Calculated properties

## CaFe₂Si₂ [I4/mmm], -3% uniaxial strain along [001]
SOGGA11 results
volume: 16.2 Å³ per atom

## GaHfSb₂Zr₅ [Amm2], -3% biaxial strain in the (001) plane
hybrid DFT (HSE06) results
volume: 20.9 Å³ per atom

## ordered SrSe₀.₂₅Te₀.₇₅ [Cmmm], -1.2% uniaxial strain along [100]
PET-MAD-S 1.6 (machine-learned potential) results
volume: 35.5 Å³ per atom

## XeF4 [I4/m]
PBEsol+D3(BJ) results
volume: 15.9 Å³ per atom

## rock-salt mercuric sulfide
DFT (r2SCAN) results
volume: 21.1 Å³ per atom
measured: HgS (F-43m): volume 25.05 Å³/atom (diffraction)

## HgPb₂STe₂ [I4/mmm], at 4.5 GPa
DFT-PBEsol results
volume: 27.5 Å³ per atom

## NbPdTe₄ [Cm]
r2SCAN+rVV10 results
volume: 26.4 Å³ per atom

## elpasolite Cl₆Cs₂NaYb
hybrid DFT (HSE06) results
volume: 31.1 Å³ per atom

## MnFe2PdNi2 [P4mm]
DFT (r2SCAN) results
volume: 12.4 Å³ per atom

## CdF₆Mo [R-3], -1.6% biaxial strain in the (0001) plane
DFT (r2SCAN) results
volume: 14.4 Å³ per atom

## Ag₃Br₈Cu [R-3m]
N12 results
volume: 25.2 Å³ per atom

## ordered Cd₀.₄Hg₀.₆S₀.₄Se₀.₆ [Cm], -2.4% biaxial strain in the (100) plane
DFT-PBEsol results
volume: 26.7 Å³ per atom

## Ni2In3 [P-3m1]
CHGNet 0.3.0 (machine-learned potential) results
volume: 18.1 Å³ per atom
measured: volume 17.65 Å³/atom (diffraction)

## ordered Ta₀.₅Nb₀.₅W₀.₅Mo₀.₅ [Imm2]
PET-MAD-S 1.6 (machine-learned potential) results
volume: 16.9 Å³ per atom

## C13H16Ru [P-1]
r2SCAN+D3(BJ) results
volume: 8.3 Å³ per atom
measured: volume 8.54 Å³/atom (100 K, diffraction)

## ordered Cd₀.₅Zn₀.₅SnO₂ [Imm2]
r2SCAN+D3(BJ) results
volume: 16.4 Å³ per atom

## CoGaV₂ [Ama2]
DFT (r2SCAN) results
volume: 12.5 Å³ per atom

## N2O [Pnma], at 6 GPa
rev-vdW-DF2 results
volume: 11.3 Å³ per atom

## Sr3Bi2 [P-3m1]
PET-MAD-S 1.6 (machine-learned potential) results
volume: 41.2 Å³ per atom

## N₆Zn [C2], +0.8% biaxial strain in the (010) plane
DFT (r2SCAN) results
volume: 14.1 Å³ per atom

## Nb3AlN2 [P63/mmc]
SevenNet-l3i5 (machine-learned potential) results
volume: 13.2 Å³ per atom

## Sb2Te3 [R-3c], -2% uniaxial strain along [1-100]
DFT-PBEsol results
volume: 34.9 Å³ per atom
measured: unstrained Sb2Te3 (R-3m): volume 31.24 Å³/atom (diffraction)

## CoNi₃ [P-6m2], +0.5% biaxial strain in the (0001) plane
DFT (LDA) results
volume: 10.1 Å³ per atom

## O₆Ru₂SbSc [C2/m]
DFT (r2SCAN) results
volume: 11.6 Å³ per atom

## AsBGaP [Pmm2]
DFT (r2SCAN) results
volume: 16.8 Å³ per atom

## ErTl₃ [Pm-3m]
DFT-PBEsol results
remark: not the ground state
volume: 25.9 Å³ per atom
measured: volume 25.32 Å³/atom (diffraction)

## MnSiSn₅V₂ [C2]
DFT-PBEsol results
volume: 18.1 Å³ per atom

## CdPb₃Se₄ [Amm2], at 4 GPa
GFN1-xTB (tight binding) results
volume: 24.0 Å³ per atom

## Pd₅Ru [C2/m], -0.8% uniaxial strain along [100]
DFT-PBEsol results
volume: 14.2 Å³ per atom

## ordered In₀.₁₂₅Ga₀.₃₇₅Al₀.₅N [P3m1], at 3 GPa
DFT (r2SCAN) results
volume: 11.2 Å³ per atom

## Al₂SeSn [I-42d], at 4 GPa
MACE-MPA-0 (machine-learned potential) results
volume: 25.8 Å³ per atom

## Al₇Mo₆ [R-3m], +1% uniaxial strain along [0001]
PET-OMAD-S (machine-learned potential) results
volume: 14.7 Å³ per atom